AlGa3TeSeS2 (P1, #1), 50% unlike-species pairs, P1 ordering / DFT-LDA (remark: doubtful: it includes the strain energy of another functional's geometry) / enthalpy of formation: -0.58 eV atom⁻¹
Pb3Cd2S2Te3 (Cm, #8) / evGW@r2SCAN / calculated bandgap energy: 0.63 eV
RbCdCl2Br (P4/mmm, #123), -1% axial strain in the [001] direction / r2SCAN+D3(BJ) / direction-averaged hole mass m_h (harmonic mean): 0.523 m_e / E(ε) − E(0): 0.665 meV per atom / applied uniaxial stress (σ > 0 for tension): -0.583 GPa
RhIn3 (Cmcm, #63) / MACE-MPA-0 (machine-learned potential) (remark: without LO-TO splitting) / highest Γ-point phonon frequency: 157 cm⁻¹
FeAg8 (I4/mmm, #139) / PET-OMat-S (machine-learned potential) / lowest zone-center optical phonon frequency (negative if imaginary): 79.08 cm⁻¹
TiPt2Al (P4/mmm, #123) / rMS-RPBEl / enthalpy of formation: -1.04 eV atom⁻¹
SrTiH4 (R-3m, #166), under an applied pressure of 6 GPa / PBEsol+DMFT / largest local d moment surviving at long times in the paramagnet: 0.471 Bohr magnetons / maximum instantaneous local moment of a d shell: 1.740 Bohr magnetons / mass enhancement m*/m: 1.518
BaCuSO (Pmmm) / vdW-DF3-opt2 / density of states N(E) averaged over approximately E_F ± 0.2 eV: 0.430 states/eV per atom / average Fermi velocity: 4.197 10⁵ m/s
Ba2Fe2OSe2H2 (I4/mmm) / DFT-LDA / net magnetic moment μ: 0.87 μB/atom
BiSeBr (P63mc, #186) / HSE06+D3 / calculated E_g^dir: 2.038 eV / polycrystalline shear modulus in the Voigt-Reuss-Hill approximation: 9.57 GPa / Hill-averaged Young's modulus: 23.90 GPa / elastic constant C11: 54.33 GPa / elastic constant C12: 17.85 GPa / elastic constant C13: 6.05 GPa; vs lab value: BiSeBr (Pnma): smallest direct gap 1.54 eV (film, room-temperature photoluminescence peak)
Ta2Co3NiSi6 (R3m, #160), under an applied pressure of 9 GPa / r2SCAN meta-GGA / relative volume change: -4.254 %
Cd6S2Se3Te (Pm, #6), +1.6% axial strain in the [001] direction / GLLB-SC / calculated E_g^dir: 1.002 eV